TlLaTe4 (P4/nbm) | r2SCAN+rVV10 | energy above the lowest-energy combination of other phases: 23 meV atom⁻¹
SrRhF7 (P-1) | DFT (r2SCAN) | volume: 14.5 Å³ per atom
Be4AlC2N (P3m1) | DFT (r2SCAN) | formation enthalpy: -0.55 eV per atom
CsTiNbO5 (Pnma) | r2SCAN+rVV10 | ρ: 4.81 g/cm3 | energy above the lowest-energy combination of other phases: -18 meV atom⁻¹ | cohesive energy: 6.37 eV per atom
NaAg2AlF6 (R-3) | DFT (r2SCAN) | magnetization M: 0.00 μ_B/atom
silicon pyrophosphate (P6_3/m) | DFT (r2SCAN) | calculated direct band gap: 6.99 eV
RbNbOCl4 (P4) | DFT (r2SCAN) | volume: 27.7 Å³ per atom
Gd2O3 (Pnma) | DFT (r2SCAN) | calculated E_gap: 4.06 eV [lab value: Gd2O3 (Ia-3): band gap 5.2 eV]
BeCN2 (I-42d) | DFT (r2SCAN) | ρ: 2.16 g/cm3 | cohesive energy: 5.78 eV per atom
BaBeSi2Te6 (P1) | hybrid DFT (HSE06) | calculated E_gap: 2.04 eV
SrCo2B2 (I4/mmm) | DFT (r2SCAN) | volume: 13.6 Å³ per atom
Ca2Mn2O5 (Pbam) | r2SCAN+U | magnetization M: 0.00 μ_B/atom
tungsten ditelluride (C2/m) | r2SCAN+rVV10 | formation enthalpy: -0.11 eV per atom [lab value: WTe2 (Pmn21): formation enthalpy -38 kJ/mol (single crystal, 298.15 K, fluorine combustion calorimetry)]
Li2Mn3B2O7 (Cc) | DFT (r2SCAN) | formation enthalpy: -2.23 eV per atom
K2NaVO4 (Ccc2) | DFT (r2SCAN) | formation enthalpy: -2.33 eV per atom
Rb2Ac2ZnTe5 (Cmcm) | r2SCAN+rVV10 | formation enthalpy: -1.48 eV per atom
CoMnN2 (R3m) | DFT (r2SCAN) | ρ: 5.75 g/cm3 | energy above the lowest-energy combination of other phases: 103 meV atom⁻¹ | cohesive energy: 4.58 eV per atom | Fermi-level density of states: 0.31 per eV per atom
Ca5Rh9Si4 (R-3m) | DFT (r2SCAN) | ρ: 6.79 g/cm3 | energy above the lowest-energy combination of other phases: -44 meV atom⁻¹ | cohesive energy: 5.16 eV per atom | Fermi-level density of states: 0.27 per eV per atom
Ta2FeB7 (R-3m) | DFT (r2SCAN) | formation enthalpy: -0.43 eV per atom
KTaSe3 (C2/m), NM calculation | r2SCAN+rVV10 | formation enthalpy: -1.06 eV per atom
WTeSe (Pm) | r2SCAN+rVV10 | ρ: 9.22 g/cm3 | energy above the lowest-energy combination of other phases: 32 meV atom⁻¹ | cohesive energy: 4.84 eV per atom
Lu3O4I (Cmcm) | DFT (r2SCAN) | volume: 15.5 Å³ per atom
CsAsO3 (Pbcm) | DFT-PBE | formation enthalpy: -1.52 eV per atom
boron oxyfluoride (Cmc2_1), element: B | r2SCAN, with a core hole | average B 1s binding energy (core-hole method): 189.59 eV | span of 1s XPS binding energies over all boron sites: 0.00 eV
LiFe3O4 (P1) | r2SCAN+U | ρ: 5.13 g/cm3 | energy above the lowest-energy combination of other phases: 22 meV atom⁻¹
K3Au2F9 (C2/m) | DFT-PBEsol | ρ: 4.40 g/cm3
MgFeInS4 (P2_1/m) | DFT (r2SCAN) | ρ: 3.40 g/cm3 | energy above the lowest-energy combination of other phases: 61 meV atom⁻¹ | cohesive energy: 3.83 eV per atom
Th3PaO8 (R-3m) | DFT (r2SCAN) | formation enthalpy: -4.10 eV per atom
Hg2CmF7 (Aem2) | DFT (r2SCAN) | formation enthalpy: -2.63 eV per atom
CoPt2Se4 (Fd-3m) | PBEsol+Gutzwiller | mass enhancement in the Gutzwiller approximation: 1.21 | T-linear electronic heat capacity coefficient per formula unit within the Gutzwiller approximation (GA): 12.1 mJ/(mol K²) | RMS local magnetic moment along one axis on the most magnetic site (Gutzwiller approximation): 1.47 Bohr magnetons
Rb2SbCl6 (P4/mmm) | DFT-PBE | volume: 32.1 Å³ per atom [lab value: Rb2SbCl6 (Fm-3m): volume 28.96 Å³/atom (293 K, diffraction)]
KCu2O4 (Fmmm) | DFT (r2SCAN) | ρ: 3.57 g/cm3 | cohesive energy: 3.62 eV per atom | Fermi-level density of states: 0.38 per eV per atom